First-principles data

crystal & symmetry & case & theory & result & experiment \\
\hline
Ti6Ga2C & P4/mmm & - & PBEsol+DMFT at 600 K with a fixed double counting, paramagnetic & calculated paramagnetic-phase band gap from dynamical mean-field theory 0.0 eV; m*/m_DFT from DMFT 1.29; Sommerfeld coefficient γ per formula unit from DMFT 33.0 mJ/(mol K²); DMFT local moment μ_loc (instantaneous) 1.676 μB; DMFT persistent local moment 0.34 μB & - \\
NaBiSe2 & R-3m & (10-14) surface & r²SCAN+rVV10 & specific surface energy 0.4 J/m² & - \\
AlLiSe2 & I-42d & - & HSE & calculated Eg (direct) 3.97 eV; bandgap calculated with spin–orbit coupling (SOC) 3.88 eV & AlLiSe2 (Pna21): band gap 3.6 eV (powder, optical band gap) \\
Bi2BeTi6 & P-62m & - & r²SCAN & crystallographic density Dx 7.25 g cm⁻³; ΔE vs. competing phases -14 meV per atom; cohesive energy per atom 4.28 eV atom⁻¹; Fermi-level density of states 0.64 per eV per atom & - \\
MnCo2Si & Imm2 & (112) surface plane & r²SCAN & specific surface energy 1.9 J/m² & - \\
AlCd2AgTe4 & I-42m & - & HSE & calculated Eg 1.8 eV & - \\
GaNiTa4 & P4/mcc & (100) surface plane, different surface termination, without spin polarization & r²SCAN & specific surface energy 2.9 J/m² & - \\
Pt3Se4 & R-3m & - & rev-vdW-DF2 & crystallographic density Dx 10.63 g cm⁻³; ΔE vs. competing phases 11 meV per atom; Fermi-level density of states 0.34 per eV per atom & - \\